Calculated properties

| Compound | Space group | Case | measured | Method | Remark | Volume [Å³ per atom] |
|---|---|---|---|---|---|---|
| cubic SnGe$_5$N$_8$ | No. 216 | uniaxially strained by -0.8% along [001] | - | PET-MAD-S 1.6 (machine-learned potential) | - | 10 |
| trigonal Mo$_4$SSe$_7$ | No. 156 | (0001)-plane biaxial strain: +1% | - | rev-vdW-DF2 | - | 20 |
| orthorhombic Co$_2$PdNi | No. 65 | - | - | EAM (force field) | - | 12 |
| orthorhombic GaAl$_3$As$_3$Sb | No. 46 | - | - | PBEsol | - | 24 |
| tetragonal ScAlN$_2$ | No. 123 | under 6 GPa pressure | - | SevenNet-0 (machine-learned potential) | - | 10 |
| rhombohedral SrBi$_2$SnO$_6$ | No. 155 | - | - | PBE | - | 17 |
| rhombohedral Mg$_2$AsCl | No. 160 | (0001)-plane biaxial strain: -3% | - | LAK | - | 26 |
| rhombohedral In$_5$Cl$_9$ | No. 167 | under 6 GPa pressure | - | PET-OMat-S (machine-learned potential) | - | 24 |
| layered LCO | - | under 10 GPa pressure | LiCoO2 (R-3m) at ambient pressure: volume = 8.06 Å³/atom (diffraction) | PBEsol | - | 7 |
| tetragonal silver copper sulfide | No. 129 | - | AgCuS (Pmc21): volume = 17.63 Å³/atom (120 K, diffraction) | SevenNet-0 (machine-learned potential) | doubtful: it relaxed to a cell whose proportions differ from the given one's by over 8% | 16 |
| monoclinic Pb$_2$SeTe | No. 12 | R$\bar{3}$m-type ordering | - | PET-OMat-S (machine-learned potential) | - | 33 |
| orthorhombic ZrSi$_2$O$_6$ | No. 21 | uniaxially strained by -2% along [100] | - | PET-OMAD-S (machine-learned potential) | - | 17 |
| monoclinic Ga$_3$AlN$_4$ | No. 6 | (001)-plane biaxial strain: -2% | - | SevenNet-l3i5 (machine-learned potential) | - | 11 |
| cubic strontium chromium rhenium oxide | No. 225 | (111)-plane biaxial strain: -1.5% | - | CHGNet 0.3.0 (machine-learned potential) | - | 12 |
| SnPb7 | Pmm2 | - | - | PBE | - | 43 |
| Mg2TiSiO6 | R3 | - | - | r2SCAN+rVV10 | - | 9 |